Task: estimate the r²SCAN result for NaPO3 in R-3c, no. 167.
Answer: calculated smallest direct gap 4.494 eV

Task: estimate the GGA-PBEsol result for ScGaO3 in I4/mcm, no. 140 (lattice parameters set to ScAlO3 values).
Answer: calculated smallest direct gap 2.522 eV

Task: estimate the HSE06@PBE result for Ge6SSe2Te3 in C2, no. 5 (+1% (001) biaxial strain) (remark: doubtful: the step to a band edge, which was taken from another method's bands, may not hold here).
Answer: calculated smallest direct gap 0.597 eV

Q: What does r²SCAN give for Cu2ClF in P4/mmm, no. 123?
A: The calculated smallest direct gap is 1.427 eV.

Task: estimate the HSE06@PBE result for alpha-PbO in P4/nmm, no. 129.
Answer: calculated smallest direct gap 3.234 eV
When it is measured, the smallest direct gap is 2.84 eV (300 K, optical absorption).

Task: estimate the GW (G₀W₀@PBE) result for CaCd2P2 in P-3m1, no. 164.
Answer: calculated smallest direct gap 1.450 eV
Experimentally, it has a band gap of 1.58 eV (powder, photoluminescence).

Q: What does mBJ give for AgBiS2 in R-3m, no. 166?
A: The calculated smallest direct gap is 1.826 eV.

Task: estimate the GW (G₀W₀@PBE) result for Fe2P-type BaCl2.
Answer: calculated smallest direct gap 6.757 eV

Q: What does GGA-PBE give for CdSc2S4 in I-4, no. 82?
A: The calculated smallest direct gap is 2.627 eV.
As measured, CdSc2S4 (spinel, Fd-3m) has an optical gap of 2.3 eV (optical absorption).

Task: estimate the GGA-PBEsol result for MgCdH3F in Amm2.
Answer: calculated smallest direct gap 2.226 eV

Task: estimate the HSE03 result for SrCd2PAs in P4mm, no. 99.
Answer: calculated smallest direct gap 1.276 eV

Task: estimate the DFT-LDA result for GaAl2BN4 in P3m1, no. 156.
Answer: calculated smallest direct gap 1.815 eV